Q: What does r2SCAN give for MnRh [Pm-3m] (+1.6% biaxial strain in the (110) plane)?
A: The volume per atom is 14.1 Å³ per atom.
In experiments on unstrained MnRh (Pm-3m), the volume is 14.10 Å³/atom (diffraction).

Task: estimate the PET-OMat-S+D3(BJ) (machine-learned potential) result for AgScSe2 [C2/m].
Answer: volume per atom 22.6 Å³ per atom

Task: estimate the PET-OMat-S (machine-learned potential) result for ordered Cd0.25Zn0.75Se0.5Te0.5 [R3m].
Answer: volume per atom 28.2 Å³ per atom

Q: What does PBEsol+D3(BJ) give for Ga3AlSb4 [P-43m] (at 8 GPa)?
A: The volume per atom is 25.3 Å³ per atom.

Task: estimate the PBEsol result for CdBaO2 [R-3m].
Answer: volume per atom 16.2 Å³ per atom
In the lab, CdBaO2 (Pnma) shows a volume of 16.86 Å³/atom (diffraction).

Q: What does mBEEF give for FeNiAl2 [P4/mmm]?
A: The volume per atom is 11.5 Å³ per atom.

Q: What does HSE06 give for TaNiSi [F-43m] (at 20 GPa)?
A: The volume per atom is 13.6 Å³ per atom.

Q: What does r2SCAN give for Ru2LaGe2N [Fmmm]?
A: The volume per atom is 17.4 Å³ per atom.